Calculated properties

[HSEsol] tin carbide SnC (P6₃mc): theoretical lowest direct bandgap = 1.775 eV
[LAK] silver copper sulfide AgCuS (Cmcm), (010)-oriented surface, 13.4 Å film: theoretical lowest direct bandgap = 1.028 eV [measured: bulk AgCuS (room-temperature orthorhombic (beta), Cmc21): band gap = 0.9 eV (optical diffuse reflectance)]
[HSE06@PBE] monoclinic InSe (C2/m): theoretical lowest direct bandgap = 1.658 eV [measured: InSe (hexagonal layered): smallest direct gap = 1.4 eV]
[HSE06] magnesium cadmium chloride MgCdCl₄ (C2/m), two-dimensional crystal, 2 layers: theoretical lowest direct bandgap = 5.569 eV
[LDA] indium aluminum phosphide In₂AlP₃ (Cc), (010)-oriented surface, 18.2 Å film: theoretical lowest direct bandgap = 1.410 eV
[HSE06] gallium vanadium sulfide GaVS₄ (Cmcm), (110)-oriented surface, 16.9 Å film: theoretical lowest direct bandgap = 1.597 eV
[PBE] HgTe (F-43m), (110) surface, 7.0 Å film: theoretical lowest direct bandgap = 0.755 eV [measured: bulk HgTe (F-43m): band gap = 0 eV (a semimetal, at an unstated temperature)]
[HSE06@PBE] Ga₂In₃P₃As₂ (Cm): theoretical lowest direct bandgap = 0.806 eV